DFT results

compound, space group, case, measured, method, remark, result
GaAl4N4As, No. 119, +3% [001] uniaxial strain, -, PBEsol, -, atomic volume 12.6 A^3/atom
In6GaAlN8, P3m1, +1.2% biaxial strain in the (0001) plane, -, HSE06@PBE, -, theoretical lowest direct bandgap 1.235 eV
CoNbZrSi2, No. 119, -, -, LDA, -, magnetization M 0.25 μ_B/atom
NbS, No. 187, +2.25% equibiaxial strain in (0001), unstrained NbS (P-6m2): volume 15.55 Å³/atom (diffraction), PBEsol, -, atomic volume 15.6 A^3/atom
V4Pt5Pd, P4/mmm, -, -, MS1, doubtful: it includes the strain energy of another functional's geometry, formation enthalpy -0.64 eV atom⁻¹
Co8Cr, No. 139, -, -, PET-OMat-S (machine-learned potential), -, Hill-averaged shear modulus GH 106.3 GPa; isotropic Young's modulus in the Voigt–Reuss–Hill (VRH) scheme 260.1 GPa; elastic tensor component C11 328.5 GPa; elastic tensor component C12 27.32 GPa; elastic tensor component C13 115.4 GPa; elastic tensor component C33 237.0 GPa
ordered Zr0.75Ti0.25O2, No. 121, +1.6% equibiaxial strain in (001), -, G0W0+BSE, -, lowest direct exciton binding energy 0.469 eV; photon energy of the first optically allowed exciton resonance 4.795 eV; refractive index at 589 nm including excitonic effects 2.324
Ga2In3AsSb4, No. 160, +0.5% equibiaxial strain in (0001), -, r2SCAN, -, average DOS within approximately ±0.2 eV of the Fermi level 0.028 states/eV per atom; E(ε) − E(0) 0.474 meV per atom; average in-plane stress (tensile positive) 0.516 GPa
InNiAuAg, No. 156, -, -, PET-OMat-S (machine-learned potential), -, atomic volume 17.5 A^3/atom
GaBr2I, No. 194, -, -, r2SCAN, -, formation enthalpy -0.40 eV atom⁻¹
ordered HfSe1.8Te0.2, No. 156, -, -, TM, -, theoretical Eg 0.00 eV
Zn2LiGaSe4, Amm2, -, -, PBEsol, -, formation enthalpy -0.72 eV atom⁻¹
ScPrSb, No. 139, -, -, PBEsol, -, formation enthalpy -0.82 eV atom⁻¹
PbO, Fm-3m, on the lattice of BaO, "unstrained PbO (massicot, Pbcm): bulk modulus 22.7 GPa (single crystal, isothermal, single-crystal XRD compression)", optPBE-vdW, -, bulk modulus 37 GPa
Sc3RuCoGa4, P-6, -1.6% biaxial strain in the (0001) plane, -, MS0, -, average DOS within approximately ±0.2 eV of the Fermi level 0.525 states/eV per atom
HfMnAuRh, F-43m, -, -, LAK, -, magnetization M 1.17 μ_B/atom
PbBF5, Pmn21, on the lattice of BaBF5, -, r2SCAN, -, E_onset (α = 10 μm⁻¹) 6.059 eV; optical reflectivity at a wavelength of 589 nm 5.499 %; refractive index at 589 nm 1.613; k at 589 nm 0.000; refractive index at 193 nm 2.105; k at 193 nm 0.760
WTa2Ge2, No. 127, +3% equibiaxial strain in (001), -, HSE06, -, average DOS within approximately ±0.2 eV of the Fermi level 0.458 states/eV per atom
Cu2Co7Ni, P3m1, at 20 GPa, -, PBEsol, -, magnetization M 1.13 μ_B/atom
Mn2CrBr6, No. 12, -, -, B1WC, -, magnetization M 1.56 μ_B/atom
Ba2Au6Tl5In, Pm, -, -, r2SCAN, -, formation enthalpy -0.41 eV atom⁻¹
SnNb, No. 198, -, -, r2SCAN+rVV10, doubtful: it includes the strain energy of another functional's geometry, formation enthalpy -0.15 eV atom⁻¹
InRh2Ta2, No. 139, -, -, r2SCAN+D3(BJ)-ATM, -, formation enthalpy -0.48 eV atom⁻¹
MnCsI3, No. 221, -, -, GAM, doubtful, hole effective mass mh* harmonically averaged over directions 0.826 mₑ